Calculated properties

H-phase Ti2CS by SCAN => cell volume per atom 12.4 Å³/atom; vs measured: volume 12.49 Å³/atom (diffraction)
Cd1 Ce1 Cs1 Se3 (Cmcm, orthorhombic) by BLYP => computed bandgap 0.47 eV; vs measured: band gap 2.4 eV (orthorhombic)
CdI2-type zirconium(IV) selenide by r2SCAN+rVV10 => formation energy from the elements -1.57 eV/atom
Ti2GeC MAX phase by r2SCAN0 => Debye characteristic temperature 650 K; vs measured: Debye temperature 728 K (211 MAX phase, from elastic constants)
Fe2MnSi (Fm-3m) by MS2 (remark: in its own antiferromagnetic order) => magnetic moment per atom 0.00 Bohr magnetons per atom; vs measured: saturation moment per atom 0.65 μB (magnetization)
tetragonal trizinc diphosphide by r2SCAN+rVV10 => computed bandgap 0.67 eV; vs measured: band gap 1.5 eV (300 K, direct)
thallium gallium ditelluride (I4/mcm, tetragonal) by BEEF-vdW => formation energy from the elements -0.39 eV/atom
EuPd2Si2 (I4/mmm) by PBE => a-axis length 4.237 Å, c-axis length 10.017 Å; vs measured: a = 4.24, c = 9.863 Å (300 K, powder X-ray diffraction)
rutile tin(IV) oxide by HSE06, corrected for spin-orbit coupling => computed min. direct gap 2.94 eV; vs measured: band gap 3.6 eV (tetragonal)
Hg3AsS4Cl (P63mc) by r2SCAN0 => a-axis length 7.468 Å, c-axis length 9.304 Å; vs measured: a = 7.45, c = 9.022 Å (single crystal, 293 K, single-crystal X-ray diffraction)
ThO2 (Fm-3m) by LAK => K0 189 GPa; vs measured: bulk modulus 195.3 GPa
AlB2-type yttrium disilicide by MS2 => cell volume per atom 18.8 Å³/atom; vs measured: volume 17.53 Å³/atom (diffraction)
monoclinic chromous sulfide by HSE06+D3 (remark: D3 may have made this false; in its own antiferromagnetic order) => magnetic moment per atom 0.00 Bohr magnetons per atom
rutile-type iron difluoride by B3LYP => cell volume per atom 12.5 Å³/atom; vs measured: volume 12.16 Å³/atom (diffraction)
NaCl-type strontium monoselenide, after r2SCAN+rVV10 structural relaxation by CAM-B3LYP => computed bandgap 5.86 eV; vs measured: optical gap 3.73 eV (NaCl type, 300 K, absorption edge)
tetraindium triselenide (Pnnm, orthorhombic) by r2SCAN+D3 => a-axis length 12.374 Å, unit cell dimension b 15.327 Å, c-axis length 4.099 Å; vs measured: a = 15.29, b = 12.307, c = 4.081 Å (orthorhombic layered, powder XRD, on the paper's own axes)
lithium trivanadate (P21/m, monoclinic) by r2SCAN0 (remark: the highest of several in any direction) => wavenumber of the LO mode at the zone centre 1140 cm⁻¹
tetragonal potassium tetrahydridoborate by PBE => a-axis length 4.751 Å, c-axis length 6.669 Å; vs measured: a = 4.684, c = 6.571 Å (diffraction)
gadolinium hexaboride (Pm-3m, cubic) by HSE06+D3 => K0 190 GPa; vs measured: bulk modulus 190 GPa (single crystal, 298 K, X-ray compression)
spinel trinickel tetrasulfide by AM05 => magnetic moment per atom 0.00 Bohr magnetons per atom
gadolinium scandium oxide (Pnma, orthorhombic) by PBE => computed min. direct gap 3.22 eV
1:2 ordered perovskite barium magnesium niobium oxide by PBEsol => cell volume per atom 13.5 Å³/atom; vs measured: volume 13.64 Å³/atom (diffraction)
boron nitride (F-43m, cubic) by PBEsol => G_iso 388 GPa, tensile modulus (isotropic) 872 GPa, effective isotropic Poisson ratio 0.123, stiffness matrix element C11 793 GPa, stiffness matrix element C12 183 GPa, stiffness matrix element C13 183 GPa; vs measured: shear modulus 405 GPa (cubic (c-BN)), Young's modulus 850 GPa (cubic, ceramic, 298 K), Poisson's ratio 0.12 (cubic), C11 820 GPa, C12 190 GPa (cubic (c-BN))
B2 ruthenium monoaluminide by MS2 => magnetic moment per atom 0.00 Bohr magnetons per atom
Ag2 Rb1 S4 Sb1 (P3221, trigonal), after r2SCAN+rVV10 structural relaxation by CAM-B3LYP => computed bandgap 4.38 eV
corundum-type divanadium trioxide (R-3c, rhombohedral) by rVV10 => stiffness matrix element C33 333 GPa, stiffness matrix element C44 126 GPa, stiffness matrix element C66 82.3 GPa; vs measured: C33 332 GPa (trigonal, single crystal, 293 K, ultrasonic), C44 80 GPa (high-temperature metallic phase, 273 K)
ytterbium dititanate (Fd-3m, cubic) by r2SCAN+rVV10 => formation energy from the elements -3.52 eV/atom
Nb2 S11 Tl4 (P-1, triclinic) by HSE06+D3 => formation energy from the elements -0.60 eV/atom
O'3-NaNiO2 (C2/m) by PBE => K0 108 GPa; vs measured: bulk modulus 119.6 GPa (monoclinic Jahn-Teller distorted layered, 290 K, high-pressure neutron powder diffraction)
TiAl3-type TaPd3 by revTPSS => cell volume per atom 14.9 Å³/atom; vs measured: volume 15.01 Å³/atom (diffraction)
copper diphosphide (P21/c, monoclinic) by LAK => formation energy from the elements -0.16 eV/atom; vs measured: formation enthalpy -121 kJ/mol (298 K)
Ag7PbP3S12 (P21/c) by r²SCAN => unit cell dimension b 9.925 Å, c-axis length 21.338 Å, β angle 119.00 deg